* stannite CuZn2InSe4, pressurized to 1.5 GPa: HSE06 calculated band gap 1.38 eV
* TiN: PBE (remark: doubtful) mean Fermi velocity 7.044 10⁵ m/s
* rutile SnO2 (P42/mnm), +2% uniaxial strain along [001], other dimensions held: PBEsol mean distance to the nearest neighbour 2.073 Å, shortest distance from Sn to its first shell of neighbours 2.073 Å, longest distance from Sn to its first shell of neighbours 2.095 Å
* Cr2Ga (I4/mmm, No. 139): r²SCAN density 7.880 g/cm³, mean distance to the nearest neighbour 2.441 Å, lattice constant a 2.942 Å, lattice constant c 8.460 Å, mean distance from the Ga site to its 14 nearest neighbours 2.707 Å
* wurtzite SnC (P63mc, No. 186): WC volume 15.9 Å³/atom
* Mg3SeTe2 (P3m1), -1% biaxial strain in the (0001) plane: r2SCAN+D4 calculated smallest direct gap 2.511 eV
* bcc Fe: CHGNet 0.3.0 (machine-learned potential) volume 11.5 Å³/atom; vs lab value: volume 11.78 Å³/atom (298 K, diffraction)
* B3 AlP: MACE-MPA-0 (machine-learned potential) shear modulus (Hill average) 44.38 GPa, Young's modulus (Hill average) 115.3 GPa, elastic constant C11 131.0 GPa, elastic constant C12 78.37 GPa, elastic constant C44 62.97 GPa, Poisson's ratio (Hill average) 0.300